Simulation summary

When XA-type Mn2FeAl is calculated with HSE12 (remark: doubtful), the volume is 15.6 Å³ per atom.
We ran PBEsol on CrFePt2Pd2Cu2 (C222) (remark: not the ground state) and found that its volume is 13.3 Å³ per atom.
When hexagonal YZrCu2Ge2 (P-6m2, #187) is calculated with optB88-vdW, the volume is 18.0 Å³ per atom.
When tetragonal Na2AgAsSe4 (I-4, #82) is calculated with HSE06, the volume is 26.9 Å³ per atom.
When C40 titanium disilicide is calculated with PET-MAD-S 1.6 (machine-learned potential), the volume is 13.9 Å³ per atom. In experiments on TiSi2 (Fddd), the volume is 14.14 Å³/atom (diffraction).
We ran PBEsol on hexagonal AgNi2Cu3 (P6/mmm, #191) and found that its volume is 12.7 Å³ per atom.
When ScHfSnN (P63mc) is calculated with MACE-MPA-0 (machine-learned potential), the volume is 16.9 Å³ per atom.
We ran PET-OMat-S (machine-learned potential) on orthorhombic MnFe2Pb3 (Cmmm, #65) and found that its volume is 20.2 Å³ per atom.